At the PBE level, the (001) facet of ordered PdSi₀.₅Ge₀.₅ (space group P2₁) (10.7 Å thick layer) shows a surface energy of 0.58 J/m². At the SevenNet-0 (machine-learned potential) level, CHf₂N₂Ti (space group P3m1) shows a bulk modulus of 249 GPa. Experiment gives TiO2 (P42/mnm) a smallest direct gap of 3.2 eV (rutile). According to HSE06, rutile (titania) has a theoretical smallest direct gap of 3.322 eV. According to SCAN, the (10-10) facet of wurtzite aluminum arsenide (space group P6₃mc) (13.9 Å thick layer) (remark: doubtful: it includes the strain energy of another functional's geometry) has a surface energy of 0.79 J/m². According to HSEsol, a sheet of CrS₄Ti (space group P2/m) (2-layer stack) (remark: doubtful: this k-mesh is coarse for a metal) has a work function of 6.59 eV. According to PBE, a neutral Sr monovacancy (V_Sr) in HfMoO₆Sr (space group F-43m) (36-atom supercell) has a largest spin moment on one atom of 0.119 μB. At the HSE06@PBE level, the (100) facet of ORbTl (space group P4/nmm) (5.1 Å thick layer) shows an electron affinity of 2.33 eV. According to PBE, Co₂Ge₃PdPtSi (space group Pm) has an energy of formation of -0.40 eV per atom. At the PBEsol level, neutral Ag on the Ir site (Ag_Ir) (next to 2 Ag, 2 Ir, 4 Mo and 4 W) in Ag₃Ir₃Mo₂W₄ (space group Pm) (24-atom host supercell, chemical potentials taken from the elemental phases) shows a defect formation energy of 1.89 eV. According to GFN1-xTB (tight binding), SnSi3GeC5 (space group C2221) has a bulk modulus of 190 GPa. At the PBE level, Ca3Hg2 (space group P4/mbm) shows a density of states within about 0.2 eV of the Fermi level of 0.790 states/eV per atom. In experiments on TiSi (Pnma), the formation enthalpy is -39.2 kcal/mol (orthorhombic). At the r2SCAN level, FeB-type titanium monosilicide (remark: doubtful: it includes the strain energy of another functional's geometry) shows an energy of formation of -0.80 eV per atom. In the lab, InTe (I4/mcm) shows a density of 6.29 g/cm³ (298 K). According to PBE+D3(BJ), indium monotelluride (space group P6₃/mmc) has a lattice constant a of 4.299 Å, a lattice constant c of 17.50 Å, a density of 5.746 g/cm³, a mean distance to the nearest neighbour of 2.814 Å and a mean spacing of the layers of 8.752 Å. In experiments on AlPO4 (P3221), the formation enthalpy is -1734 kJ/mol (298.15 K, HF solution calorimetry of Juza et al.). According to SevenNet-l3i5 (machine-learned potential), aluminum orthophosphate (space group P2₁) has an energy of formation of -2.66 eV per atom. At the PBE level, a neutral Sn vacancy in a sheet of ZrSnSe4 (36-atom cell) shows a height between the outermost atoms of 4.129 Å, a mean outward shift of the defect site's first shell of neighbours of 0.197 Å and a largest shift of a host atom of 0.959 Å. At the PBEsol level, the (11-20) surface of LiBiO3 (space group R-3c) (5.4 Å film) shows an ionization potential of 7.01 eV. At the PBE level, a (111) film of FeNi₃ (thickness ~8 Å, Pd replacing the outermost Ni atoms) (remark: doubtful) shows a spin polarisation near the Fermi level of -47.36 %. At the PBEsol level, MgTaVO6 (space group Amm2) shows a volume of 15.7 Å³ per atom. At the TPSS level, a neutral Se-on-As antisite (3-fold site) in As2Se3 (space group C2/m) (30-atom cell, Se-rich) (remark: doubtful: it includes the strain energy of another functional's geometry) shows a defect formation energy of 0.88 eV. According to MACE-MPA-0 (machine-learned potential), neutral vanadium on the Nb site (site 3 of 3) in Nb₃Se₈V (space group P3m1) (36-atom host supercell, chemical potentials taken from the elemental phases) (remark: doubtful: it includes the strain energy of another functional's geometry) has a defect formation energy of 0.35 eV. At the PBEsol level, ordered Ge₀.₅Si₀.₅O₂ (space group P2) shows a static permittivity of 5.5. In experiments on bulk YTaO4 (C2/c), the optical gap is 5.0 eV (single crystal, absorption edge from Tauc plots of polarized transmittance). At the PBEsol level, the (001) facet of yttrium tantalate (space group P2₁) (5.3 Å thick layer) shows a theoretical smallest direct gap of 2.774 eV. According to SevenNet-l3i5 (machine-learned potential), ordered LiTa₀.₅Nb₀.₅O₃ (space group R3) has an energy of formation of -2.59 eV per atom. According to PBEsol, a neutral In monovacancy (V_In) (site 3 of 3) in ordered In₁.₅Al₀.₅O₃ (space group R3) (40-atom host supercell, chemical potentials taken from the elemental phases) (remark: doubtful: it includes the strain energy of another functional's geometry) has a defect formation energy of 8.37 eV. At the PET-OMat-S (machine-learned potential) level, AgCd₄Cu₇ (space group Amm2) (remark: doubtful: the cell and its end members may not have kept one structure) shows an energy of mixing from Cu2Cd and Ag2Cd in the P63/mmc structure of 16.13 meV/atom. According to r2SCAN, a neutral Mg vacancy (site 2 of 3) in Mg5ZnS6 (space group C2/m) (24-atom cell) has a mean outward shift of the defect site's first shell of neighbours of 0.059 Å and a largest shift of a host atom of 0.089 Å. According to r2SCAN+D4, the (111) facet of cubic diamond (carbon) (8.2 Å film with H-terminated surfaces) (remark: doubtful: it includes the strain energy of another functional's geometry) has a surface energy relative to the bulk and H2 molecules of -0.796 J/m². At the PBEsol level, a neutral Hg monovacancy (V_Hg) in ordered Cd₀.₅Hg₀.₅S₀.₅Te₀.₅ (space group R3m) (28-atom host supercell, chemical potentials taken from the elemental phases) shows a defect formation energy of 1.95 eV. At the PBEsol level, a sheet of TaSn3Se8 (space group P2/m) (2 layers) shows a density of states within about 0.2 eV of the Fermi level of 0.166 states/eV per atom. At the MACE-MPA-0 (machine-learned potential) level, nickel diarsenide (space group Fm-3m) shows an energy of formation of -0.07 eV per atom. At the PBEsol level, F substituting for C (4-fold site) in a sheet of Pb3SiC2 (1 in 8) (remark: doubtful) shows a density of states within about 0.4 eV of the Fermi level of 0.323 states/eV per atom. According to PBE+D3(BJ), neutral Hf on the Zr site (Hf_Zr) in Hf₂S₆Zr (space group R-3) (36-atom supercell) has a theoretical widest gap near the Fermi level of 0.788 eV and a theoretical gap between filled and empty levels of 0.788 eV.